First-principles data

orthorhombic nickel monosilicide [Pnma] by PBEsol, at 300 K with vibrations, on the crystal relaxed again in that -> cell volume per atom 11.9 Å³/atom [lab value: volume 12.09 Å³/atom (diffraction)]
Cr23C6 [Fm-3m] by r2SCAN+D4 -> a-axis length 10.627 Å [lab value: a = 10.66 Å (face-centred cubic)]
Ti2SnC MAX phase [P63/mmc] by OFR2 -> a-axis length 3.155 Å, unit-cell parameter c 13.642 Å [lab value: a = 3.16, c = 13.68 Å]
dicobalt boride [I4/mcm] by r2SCAN+rVV10 -> magnetic moment per atom 0.89 μ_B/atom [lab value: saturation moment per atom 0.5222 μB (single crystal, easy-axis spontaneous magnetization from Arrott-Belov plots)]
C14 HfMn2 by hybrid DFT (HSE06) -> spin moment per Hf atom 0.48 μ_B, spin moment per Mn atom 4.13 μ_B
cubic yttria by PET-MAD, Reuss's bound at 300 K, on a structure that the potential relaxed and DFT didn't -> incompressibility 138 GPa [lab value: bulk modulus 146 GPa (powder, equation of state)]
braunite Mn7SiO12 by revPBE+D3 (remark: D3 may have made this false) -> computed direct band gap 0.25 eV
Ba3Er2P4S16 [Pbcn] by PBE0 (remark: 4f levels left out) -> computed band gap 4.19 eV
scheelite-type barium molybdate by r2SCAN0 -> C33 89.5 GPa, C44 30.2 GPa, C66 35.9 GPa
Y3Fe5O12 [Ia-3d], on the r2SCAN+U structure by HISS -> computed band gap 4.11 eV [lab value: band gap 3.0 eV]
zircon-type europium vanadate by DFT (PBEsol) -> spin moment per Eu atom 5.96 μ_B
cadmium(II) chloride [R-3m], based on the r²SCAN-rVV10 crystal structure by G0W0 from PBE -> computed band gap 5.54 eV [lab value: band gap 6.4 eV (single crystal, near-normal-incidence reflectance)]